Computed values

lanthanum copper silicide (La$_3$Cu$_4$Si$_4$) (space group Immm) by r²SCAN -> ΔE$_f$ -0.56 eV/atom
lead bismuth selenide (Pb$_7$Bi$_4$Se$_{13}$) (space group C2/m), (11$\bar{1}$) surface plane by r²SCAN -> surface energy 0.32 J m-2
Cu7Ge (space group Fm-3m), (111) surface, slab: large by RPBE (remark: relaxed again to a volume 8% larger than its try's) -> DFT (RPBE) adsorption energy for F* -0.11 eV
Nb (columbium), (110) surface plane by the study of adsorption in HSE06+D4 (starting from r2SCAN's structures) -> E$_{ads}$(H) from HSE06+D4 -1.15 eV, E$_{ads}$(N) from HSE06+D4 -2.65 eV, hydrogen adsorption energy minus nitrogen adsorption energy using HSE06 with the D4 dispersion correction 1.50 eV
hafnium zirconium nitride (HfZr$_2$N) (space group Cmc2$_1$) by the RPA on formation and cohesion (on r2SCAN's orbitals) (remark: from hcp Zr) -> E$_f$ (RPA) -0.96 eV/atom
palladium thallium telluride (Pd$_8$TlTe$_2$) (space group C2/m) by r²SCAN -> E$_{surf}$ for the lowest-energy termination of the most easily formed face 0.55 J m-2, Φ (lowest-energy face, lowest-energy termination) 4.67 eV
GaGeO$_3$ (space group P$\bar{3}$1m), Ga$_{\mathrm{Ge}}$ by r2SCAN, against HSE06's band edges -> acceptor level above the VBM 1.27 eV, ionization energy of the deepest defect level, measured from the nearer band edge 1.27 eV, defect PL peak position 1.60 eV, classical carrier capture barrier ΔE$_b$ 0.61 eV
ordered CdTe$_{0.25}$S$_{0.75}$ (space group Pmm2) by HSE06+D3 -> computed minimum vertical gap between the valence and conduction bands 1.39 eV, computed E$_g$^SOC 1.33 eV, crystallographic density D$_x$ 5.28 g/cm³, decomposition energy (negative if stable) 23 meV/atom
ordered Hf$_{0.5}$Zr$_{0.5}$N (space group R$\bar{3}$m) by LDA -> shear modulus of elasticity 172 GPa, E 432 GPa
lithium rhodium tantalum oxide (Li$_{17}$RhTa$_{18}$O$_{36}$) (space group P$\bar{3}$m1) by HSEsol -> ΔE$_f$ -2.48 eV/atom
(111) L12 TiIr$_3$ surface by r²SCAN -> vacuum work function 5.00 eV
Hg$_3$TeSe$_2$ (space group Cc) by r2SCAN+rVV10 -> elongation of the crystal's equilibrium form 1.04, equilibrium crystal shape (ECS) flatness 1.014, relative area of the most exposed facet family in the Wulff construction 29 %, area-weighted mean surface energy from the Wulff construction 0.29 J m-2, formation energy of a 5 nm nanoparticle -0.129 eV/atom, sphericity of the equilibrium crystal shape 0.91
SrCdGeS$_4$ (space group Ama2) by HSE -> computed band gap E$_g$ 3.35 eV [lab value: band gap 2.6 eV (powder)]
MgSnN$_2$ (magnesium tin nitride) (space group Pna2$_1$) by r2SCAN+rVV10 -> total magnetic moment per atom 0.00 μB/atom
Sr$_2$YTaO$_6$ (strontium yttrium tantalate) (space group P2$_1$/c), (001) surface plane by r²SCAN -> surface energy 1.21 J m-2
(010) Sc$_2$SiAs surface (space group Cmcm) by r²SCAN -> vacuum work function 4.33 eV
Sc2TiO5 (space group Cmcm) by DD-RSH-CAM -> offset of the lowest direct gap above the band gap calculated with DD-RSH-CAM 0.07 eV
La-Hg compound LaHg$_2$ (space group P6/mmm) by r2SCAN+rVV10 -> ΔE$_f$ -0.61 eV/atom
CaRh$_6$GeAs$_3$ (space group P$\bar{6}$m2) by r²SCAN -> bulk modulus B$_0$ 186 GPa
Bi4Ti3O12 (space group I4/mmm) by r2SCAN+rVV10 -> crystallographic density D$_x$ 8.27 g/cm³, decomposition energy (negative if stable) 53 meV/atom, cohesive energy (E$_{coh}$) 5.42 eV/atom [lab value: density 7.96 g/cm³ (tetragonal)]
Cd2AuGaSe2S2 (space group Cm) by HSE -> computed minimum vertical gap between the valence and conduction bands 0.68 eV, computed E$_g$^SOC 0.66 eV
GeI$_2$Br (space group C2/m) by r2SCAN+rVV10 -> crystallographic density D$_x$ 4.22 g/cm³, decomposition energy (negative if stable) 12 meV/atom, cohesive energy (E$_{coh}$) 2.52 eV/atom
L10 CoPt (space group P4/mmm), H$_{\mathrm{i}}$ by r²SCAN -> E$_{bind}$ (single H interstitial) -0.43 eV, ΔV$_{rel}$(H_i) 3.0 Å^3
zirconium molybdenum oxide (ZrMoO$_4$) (space group I4$_1$/amd) by vdW-DF-cx -> computed band gap E$_g$ 0.78 eV